## AlGa5As6 [Cm, No. 8], -0.75% biaxial strain in the (001) plane
GFN1-xTB (tight binding) results
volume: 23.4 Å³ per atom

## Al8NiLa2 [P4/mmm, No. 123]
PBE results
volume: 20.0 Å³ per atom

## VMn2Sn [Fm-3m]
PBE results
density of states within about 0.2 eV of the Fermi level: 0.614 states/eV per atom
mean Fermi velocity: 2.296 10⁵ m/s
spin polarisation near the Fermi level: -85.83 %
largest spin moment on one atom: 0.760 μB

## CuPtAsS2 [Cmc21, No. 36], +2.4% uniaxial strain along [010]
r2SCAN results
calculated band gap: 0.00 eV

## VNbO4 [Pmma]
PBE results
formation energy: -2.41 eV per atom

## InP
r2SCAN results
volume: 25.7 Å³ per atom
experiment: volume = 25.03 Å³/atom (diffraction)

## Ga3AlN4 [Cm], +2% biaxial strain in the (100) plane
PBE results
lattice constant a: 11.74 Å
lattice constant b: 3.259 Å
lattice constant c: 5.643 Å
density: 5.125 g/cm³
mean distance to the nearest neighbour: 1.953 Å
shortest distance from Al to its first shell of neighbours: 1.921 Å

## VSnS4 [P3m1], +1% biaxial strain in the (0001) plane, other dimensions held
LDA results
largest spin moment on one atom: 1.014 μB

## Mg2GeSiN4 [P21, No. 4], -0.5% biaxial strain in the (010) plane
PBEsol results
longest distance from Si to its first shell of neighbours: 1.763 Å
strain normal to the (010) plane: 0.319 %

## AgSe [F-43m]
PBE results
density of states within about 0.2 eV of the Fermi level: 0.940 states/eV per atom
mean Fermi velocity: 4.810 10⁵ m/s

## Pt2NiAg2Cu7 [Pmmm], at 16 GPa
PBEsol results
longest distance from Ag to its first shell of neighbours: 2.676 Å
change in volume: -7.115 %

## AlInAsSb [P3m1, No. 156], -1% uniaxial strain along [11-20]
LDA results
lattice constant a: 4.263 Å
lattice constant c: 7.094 Å
density: 5.067 g/cm³
mean distance to the nearest neighbour: 2.586 Å
shortest distance from As to its first shell of neighbours: 2.540 Å
longest distance from As to its first shell of neighbours: 2.615 Å

## Zn8S2Se3Te3 [Pm, No. 6], -4.5% biaxial strain in the (001) plane, other dimensions held
PBE results
hole mass (harmonic mean over directions): 0.263 m_e
energy relative to the unstrained cell: 45.08 meV/atom
mean in-plane stress, positive in tension: -6.968 GPa

## PtSnS2Se2, 2D sheet, +2.4% biaxial strain in its plane
HSEsol results
calculated band gap: 1.82 eV

## WZr2SiO8 [R3m, No. 160]
PBEsol results
remark: doubtful: a missing or small moment may come from starting with too little spin, or none
density of states within about 0.4 eV of the Fermi level: 0.347 states/eV per atom

## AlGaNSb [P3m1, No. 156]
PBEsol results
volume: 17.9 Å³ per atom

## PbCaHfSnO6 [F-43m]
PBEsol results
lowest optical phonon at the zone centre (negative if imaginary): -205.1 cm⁻¹
mean electronic relative permittivity: 5.311

## NiCoFe [P3m1, No. 156]
PET-OMat-S (machine-learned potential) results
remark: without LO-TO splitting
highest zone-center phonon: 269 cm⁻¹

## V2CdO6 [Fm-3m, No. 225], at 15 GPa
PBEsol results
remark: doubtful: the gap is so narrow that the bands may be crossed or inverted
calculated band gap: 0.07 eV

## TiMoSe4, 2D sheet
HSE03 results
remark: doubtful: this k-mesh is coarse for a metal
work function: 5.10 eV

## Sn4SSeTe2 [Pm, No. 6], -0.8% biaxial strain in the (001) plane
r2SCAN results
strain normal to the (001) plane: 1.024 %

## ZnSiO3 [R32], -2% uniaxial strain along [0001]
HSE06@PBE results
calculated smallest direct gap: 5.839 eV

## Ru3WO8 [P2/m, No. 10]
r2SCAN results
lattice constant a: 4.582 Å
lattice constant b: 3.055 Å
lattice constant c: 9.208 Å
density: 7.923 g/cm³
mean distance to the nearest neighbour: 1.932 Å
β of the conventional cell: 90.53 °

## Zn3Ca2Si [R-3m, No. 166]
PET-OMAD-S (machine-learned potential) results
volume: 18.5 Å³ per atom

## Sc2GeSiO7 [Cm, No. 8], on the lattice of In2GeSiO7
PBEsol0 results
calculated band gap: 6.79 eV

## Cd2Mg2P2BrCl [C2, No. 5]
PBE results
remark: doubtful
hole mass (harmonic mean over directions): 0.856 m_e

## HfVS4, sheet, +1% biaxial strain in its plane
PBEsol results
work function: 5.85 eV

## Ni3Co3Fe2 [Pmmm, No. 47], +1.2% uniaxial strain along [100]
PBE results
volume: 11.1 Å³ per atom

## Ga2InN3 [I-4m2, No. 119], +2% biaxial strain in the (001) plane
PBEsol results
remark: without LO-TO splitting
highest zone-center phonon: 618 cm⁻¹

## ferroselite (FeSe2), +1.5% uniaxial strain along [001]
LDA results
remark: doubtful
volume: 15.8 Å³ per atom
experiment: unstrained FeSe2 (Pnnm): volume = 16.48 Å³/atom (50 K, diffraction)

## beta-FeB
PBE results
remark: doubtful
volume: 8.2 Å³ per atom
experiment: volume = 8.23 Å³/atom (300 K, diffraction)

## Pb3GeTe4 [P4/mmm, No. 123]
LAK results
calculated band gap: 0.99 eV